Computed values

formula, space group, system, observed, method, remark, result
VCr5, "Cmmm, no. 65", "(010) slab, d_slab = 6.0 Å", -, vdW-DF3-opt1, doubtful: it includes the strain energy of another functional's geometry, surface energy γ 3.72 J m⁻²
Ni5Cu, "P-6m2, no. 187", "(11-20) slab, d_slab = 6.1 Å", -, hybrid DFT (HSE06), doubtful: it includes the strain energy of another functional's geometry, surface energy γ 1.66 J m⁻²
Nb3Mo2, "I4/mmm, no. 139", "neutral V_Nb defect (14-fold site), 25-atom simulation cell", -, DFT-PBEsol, -, DOS near EF (about ±0.4 eV) 0.876 states/eV per atom
orthorhombic antiperovskite Sr3SiO, -, "Sn_Si defect, 1 in every 8 substituted", "Sr3SiO (Pnma): optical gap = 0.84 eV (from a Tauc plot for a direct gap, at room temperature, by diffuse reflectance, on a pressed powder)", CAM-B3LYP, -, calculated maximum bandgap in the neighbourhood of the Fermi energy 3.446 eV; calculated energy gap between occupied and unoccupied states 3.446 eV